## intermetallic FePtNi4 (space group Cmmm, no. 65), +1.5% biaxial strain in the (100) plane
r2SCAN results
a-axis lattice constant: 3.555 Å
b: 10.83 Å
length of lattice vector c: 3.687 Å
density: 11.36 g/cm^3
mean NN distance: 2.500 Å
minimum first-shell coordination distance d_min of Ni: 2.443 Å

## intermetallic W4CuAgGa2 (space group Pm, no. 6), +1.5% biaxial strain in the (001) plane
r2SCAN results
a-axis lattice constant: 4.442 Å
b: 3.228 Å
length of lattice vector c: 8.762 Å
density: 13.84 g/cm^3
mean NN distance: 2.654 Å
minimum first-shell coordination distance d_min of Ga: 2.604 Å

## C14 NbCo2 (space group P63/mmc, no. 194)
r2SCAN results
a-axis lattice constant: 4.787 Å
length of lattice vector c: 7.892 Å
density: 8.940 g/cm^3
mean NN distance: 2.515 Å

## CoNi3GeSi3 (space group R3, no. 146), -3% biaxial strain in the (0001) plane
r2SCAN results
a-axis lattice constant: 6.148 Å
length of lattice vector c: 8.026 Å
density: 7.431 g/cm^3
mean NN distance: 2.319 Å
minimum first-shell coordination distance d_min of Ni: 2.301 Å
maximum first-shell bond length around nickel: 2.849 Å

## intermetallic AuAg2Sn4 (space group C2/m, no. 12), -3% biaxial strain in the (001) plane
r2SCAN results
a-axis lattice constant: 12.82 Å
b: 4.297 Å
length of lattice vector c: 6.093 Å
density: 9.190 g/cm^3
mean NN distance: 2.804 Å
minimum first-shell coordination distance d_min of Au: 2.757 Å

## intermetallic TaNb3Au8 (space group Immm, no. 71)
r2SCAN results
a-axis lattice constant: 4.657 Å
b: 8.069 Å
length of lattice vector c: 10.97 Å
density: 16.39 g/cm^3
mean NN distance: 2.703 Å

## C10H8 (space group P21/c), at 1 GPa
r2SCAN+D3(BJ) results
a-axis lattice constant: 7.537 Å
b: 5.749 Å
length of lattice vector c: 7.736 Å
density: 1.384 g/cm^3
mean NN distance: 1.119 Å
minimum first-shell coordination distance d_min of H: 1.081 Å
observed: C10H8 (P21/c): a = 8.147, b = 6.003, c = 8.293 Å (single crystal, 295 K, synchrotron single-crystal X-ray diffraction, on the paper's own axes)

## nickel boride (Ni3B2) (space group P4/mbm, no. 127), at 6 GPa
PBEsol results
a-axis lattice constant: 5.335 Å
length of lattice vector c: 2.842 Å
density: 8.117 g/cm^3
mean NN distance: 2.010 Å
mean distance between the Ni site and its first-shell neighbors: 2.118 Å
observed: Ni3B2 (phase not stated) at ambient pressure: density 7.5 g/cm³ (pycnometric)

## intermetallic La2YMn4Sn4 (space group Immm, no. 71), at 6 GPa
r2SCAN results
remark: not the ground state
a-axis lattice constant: 4.604 Å
b: 7.093 Å
length of lattice vector c: 15.02 Å
density: 7.188 g/cm^3
mean NN distance: 2.834 Å
minimum first-shell coordination distance d_min of Y: 3.107 Å

## potassium aluminum telluride (KAlTe2) (space group P42/m, no. 84)
HSE06 results
a-axis lattice constant: 7.906 Å
length of lattice vector c: 6.358 Å
density: 2.685 g/cm^3
mean NN distance: 2.843 Å
minimum first-shell coordination distance d_min of K: 3.507 Å
maximum first-shell bond length around potassium: 4.260 Å

## silver gold oxide (Ag3Au3O4) (space group R-3m, no. 166), +3.6% uniaxial strain along [0001]
r2SCAN results
a-axis lattice constant: 6.506 Å
length of lattice vector c: 13.80 Å
density: 9.634 g/cm^3
mean NN distance: 2.022 Å
minimum first-shell coordination distance d_min of Ag: 2.025 Å
maximum first-shell bond length around silver: 2.025 Å

## lanthanum molybdenum oxide (La2MoO6) (space group I-42m, no. 121), at 3 GPa
r2SCAN results
a-axis lattice constant: 4.236 Å
length of lattice vector c: 16.15 Å
density: 5.385 g/cm^3
mean NN distance: 2.048 Å
minimum first-shell coordination distance d_min of O: 1.764 Å
maximum first-shell bond length around oxygen: 2.404 Å
observed: La2MoO6 (I-42m) at ambient pressure: a = 4.089, c = 15.99 Å (diffraction)

## intermetallic YAg2Ga2 (space group I4/mmm, no. 139), at 7.5 GPa
r2SCAN results
a-axis lattice constant: 4.156 Å
length of lattice vector c: 10.55 Å
density: 8.094 g/cm^3
mean NN distance: 2.583 Å
minimum first-shell coordination distance d_min of Ag: 2.547 Å
maximum first-shell bond length around silver: 2.547 Å

## FrNa2LiCu2P2 (space group C2/m, no. 12), at 3 GPa
PBEsol results
a-axis lattice constant: 9.192 Å
b: 5.352 Å
length of lattice vector c: 7.160 Å
density: 4.726 g/cm^3
mean NN distance: 2.585 Å
minimum first-shell coordination distance d_min of P: 2.202 Å

## titanium niobium aluminum carbide (TiNbAlC) (space group P-3m1, no. 164), P-3m1 order with 0% unlike pairs
r2SCAN results
a-axis lattice constant: 3.079 Å
length of lattice vector c: 13.86 Å
density: 5.249 g/cm^3
mean NN distance: 2.329 Å

## MgHg3Se3Te (space group P3m1)
r2SCAN results
a-axis lattice constant: 4.411 Å
length of lattice vector c: 14.37 Å
density: 6.795 g/cm^3
mean NN distance: 2.666 Å
minimum first-shell coordination distance d_min of Te: 2.787 Å
maximum first-shell bond length around tellurium: 2.840 Å